First-principles data

* BaSrMg2SeS3 (Pmm2, no. 25): GGA-PBEsol B_0 52 GPa
* AgAlGeSe4 (I-4, no. 82): MACE-MPA-0 (machine-learned potential) elastic modulus C44 23.01 GPa, ν_VRH 0.284, speed of sound (longitudinal, polycrystalline) 3.288 km/s, S-wave velocity of the polycrystalline material 1.806 km/s, Debye temperature Θ_D from the average sound velocity 201.8 K
* TaNb3Se2 (P4mm), +3% biaxial strain in the (001) plane: HSE06+D3(BJ) (remark: without LO-TO splitting) top zone-centre optical mode 277 1/cm
* Al2Ga3N5 (Imm2): PET-OMAD-S (machine-learned potential) mean atomic volume 11 A^3/atom
* NiGa (Cmcm, no. 63): GGA-PBEsol lowest Γ-point phonon frequency excluding acoustic modes (imaginary reported as negative) 57.38 1/cm
* ScGaAl2N4 (P-42m, no. 111): GGA-PBEsol mean atomic volume 12 A^3/atom
* PbTiSe3 (P-1, no. 2): r²SCAN ρ 6.302 g/cc, avg. NN distance r_NN 2.627 Å, cell parameter a 6.106 Å, b 6.947 Å, c-axis length 6.981 Å, mean separation ⟨d⟩ between titanium and its 6 closest neighbors 2.569 Å
* Rb4HCl2Br (P2/m), -1% uniaxial strain along [100]: evGW@r²SCAN theoretical band gap 7.0 eV
* CdIn2PbCl6 (R3, no. 146): GGA-PBEsol formation energy from the elements -1.0 eV atom⁻¹
* Au, +3% uniaxial strain along [110]: GGA-PBEsol (remark: doubtful) strain energy 3.362 meV atom⁻¹
* CrB-type TiB: GGA-PBEsol mean atomic volume 10 A^3/atom; vs observed: TiB (Pnma): volume = 10.67 Å³/atom (diffraction)
* MgZn2Se2Te (Cmc21, no. 36): GGA-PBEsol lowest Γ-point phonon frequency excluding acoustic modes (imaginary reported as negative) 41.92 1/cm, average lattice thermal conductivity at room temperature 7.906 W/m-K, lattice thermal conductivity (κ_xx + κ_yy + κ_zz)/3 at room temperature with one isotope per element 8.160 W/m-K
* CsK3Ag2Sb2 (Pm, no. 6): GGA-PBEsol S-wave velocity of the polycrystalline material 1.394 km/s, Debye temperature Θ_D from the average sound velocity 141.7 K
* TiSnS4 (I-4): r²SCAN (remark: without LO-TO splitting) top zone-centre optical mode 418 1/cm
* ordered BeAs0.5P3.5 (P1, no. 1): GW (G0W0 from PBE) (remark: doubtful: the step to a band edge, which was taken from another method's bands, may not hold here) theoretical minimum direct band gap 0.439 eV
* Ti3AuN (Pm-3m, no. 221): PET-OMat-S (machine-learned potential) lowest Γ-point phonon frequency excluding acoustic modes (imaginary reported as negative) 124.9 1/cm
* ordered Sn0.5Ge0.5O2 (I-4m2, no. 119), -2.4% biaxial strain in the (001) plane, other dimensions held: SG4 strain energy 18.68 meV atom⁻¹, half-trace of the in-plane stress tensor (compression negative) -10.47 GPa
* In4Sb3Bi (P-43m, no. 215), +4.5% biaxial strain in the (001) plane, other dimensions held: GGA-PBEsol lowest Γ-point phonon frequency excluding acoustic modes (imaginary reported as negative) 36.49 1/cm
* Mg5AsP7 (Cm, no. 8): PET-OMAD-S (machine-learned potential) formation energy from the elements -0.4 eV atom⁻¹
* ordered Cd0.4Zn0.6O (Cm, no. 8), -1.2% uniaxial strain along [100]: GGA-PBEsol (remark: without LO-TO splitting) top zone-centre optical mode 538 1/cm
* Ga4Al2P3As3 (P-4m2, no. 115): DD-RSH-CAM theoretical band gap 1.9 eV
* Na2InLaIBr5 (P1): HSE theoretical minimum direct band gap 4.077 eV
* Ga2AlBSb4 (I-42m, no. 121): r²SCAN+SOC theoretical minimum direct band gap 0.800 eV
* Sn2S3Te (P-3m1): r²SCAN+D3(BJ) largest normal-mode wavenumber at the simulation cell's Brillouin-zone center 313.4 1/cm